rhombohedral AmRbO2F2 [R-3m, #166] was studied in DFT (r2SCAN), where its ΔE_f equals -2.9 eV atom⁻¹. Within hybrid DFT (HSE06), tetragonal AuZr8(100) [I4/mmm, #139] (14.3 Å thick) is found to have an electronic density of states near the Fermi level (within about 0.2 eV) of 0.862 states/eV per atom. Substitutional In on the Rh site (InRh) in rhombohedral RhCoCa3O6 [R-3c, #167] (on 1 of 4 sublattice sites) was studied in DFT (PBEsol) (remark: doubtful: the run may have ended in a false, metastable or unconverged electronic or spin state), where its electronic density of states near the Fermi level (within about 0.4 eV) equals 0.411 states/eV per atom and its DOS spin polarization near E_F equals -64.77 %. ScSbSe [P4/nmm] was studied in SCAN+rVV10 (remark: doubtful: it includes the strain energy of another functional's geometry), where its ΔE_f equals -1.2 eV atom⁻¹. tetragonal NiLaSrO4(100) [I4mm, #107] (9.5 Å thick) was studied in DFT (PBEsol) (remark: doubtful), where its vacuum work function equals 3.7 eV. Within hybrid DFT (HSE06), substitutional Se on the I site (SeI) in a sheet of TlCaTeI (on 1 of 9 sublattice sites) is found to have a ΔE_sub of 1.8 eV. Within hybrid DFT (HSE06), substitutional Pb on the Pd site (PbPd) (13-fold site) in hexagonal Sn2Pd6Te [P-62m, #189] (on 1 of 18 sublattice sites) (remark: doubtful: it includes the strain energy of another functional's geometry) is found to have a ΔE_sub of 2.1 eV. Within DFT (PBEsol), trigonal Ag2PtMg6(10-11) [P-3m1, #164] (14.7 Å thick) is found to have an electronic density of states near the Fermi level (within about 0.2 eV) of 0.402 states/eV per atom. A neutral O vacancy (VO) (site 2 of 3) in monoclinic SnMn4O8 [C2/m, #12] (26-atom supercell, elemental reference states) was studied in DFT (r2SCAN) (remark: not the ground state; doubtful: the cell, or its vacuum, may be too small for this result), where its formation energy equals 3.7 eV. Substitutional Sb on the P site (SbP) in hexagonal AlGa2N2P [P6_3mc, #186] (on 1 of 6 sublattice sites) was studied in PET-OMat-S (machine-learned potential), where its ΔE_sub equals 2.3 eV. A (100) thin film of Al2AuPtLa (thickness ≈ 9 Å, indices referred to the ordered cell, Mg substituted for the outermost Al) was studied in HSEsol, where its electronic density of states near the Fermi level (within about 0.2 eV) equals 0.473 states/eV per atom. Within DFT (r2SCAN), monoclinic SnAl8Sr9Si18 [C2/m, #12] (distant dopant pair) is found to have a shortest Sn–Sn distance of 5.236 Å. Within DFT (r2SCAN), orthorhombic BiLaTe(100) [Pnma, #62] (8.0 Å thick) is found to have a vacuum work function of 4.5 eV. rhombohedral BiAuPd4Mg2 [R-3m, #166] was studied in AM05, where its calculated band gap E_g equals 0.0 eV. Fr2RbSb [P63/mmc] was studied in HISS, where its calculated direct band gap equals 0.624 eV. Within r2SCAN+SOC, tetragonal WNbTa4(110) [P4/mmm, #123] (6.9 Å thick) is found to have an electronic density of states near the Fermi level (within about 0.2 eV) of 1.070 states/eV per atom. Within DFT (r2SCAN), a neutral Zr vacancy in ZrRuP [P31m] (27-atom cell, from the pure elements) is found to have a formation energy of 3.0 eV. The (010) facet of orthorhombic strontium arsenide (Sr3As2) [Immm, #71] (6.0 Å thick) was studied in sX-LDA, where its calculated direct band gap equals 0.697 eV. Within DFT (PBEsol), cubic RhMoZr2(110) [Fm-3m, #225] (4.6 Å thick) is found to have a surface energy γ of 2.1 J/m^2. Cu3Nb2O8 [P-1] was studied in DFT (r2SCAN) (remark: not the ground state), where its electronic density of states near the Fermi level (within about 0.4 eV) equals 0.045 states/eV per atom, its DOS spin polarization near E_F equals -26.90 % and its maximum site-projected spin moment equals 0.675 μB. In the lab, it shows an ordered moment of 0.69 μB (triclinic, polar helicoidal magnetic phase, powder, for Cu, 1.6 K). Within HISS, a free-standing 2D crystal of monoclinic Mo2WTa2S10 [Cm, #8] (1L) is found to have a vacuum work function of 6.2 eV. Ta3Si [I-4] was studied in DFT (r2SCAN), where its lattice constant a equals 10.26 Å, its c lattice constant equals 5.116 Å, its mass density equals 14.09 g/cm3, its avg. NN distance r_NN equals 2.583 Å and its minimum interatomic distance equals 2.578 Å. Measurements on Ta3Si (PTi3 type, P42/n) find a density of 14.11 g/cm³. Within DFT (PBEsol), substitutional Sn on the Ni site (SnNi) (site 1 of 2) in rhombohedral Ni4SrO8 [R-3m, #166] (on 1 of 8 sublattice sites) is found to have an electronic density of states near the Fermi level (within about 0.4 eV) of 0.488 states/eV per atom, a DOS spin polarization near E_F of 48.45 %, a total spin magnetic moment of the cell of 3.974 μB and a maximum site-projected spin moment of 0.769 μB. Within DFT (r2SCAN), SrNiAgGe [P4/nmm] is found to have an electronic density of states near the Fermi level (within about 0.2 eV) of 0.621 states/eV per atom.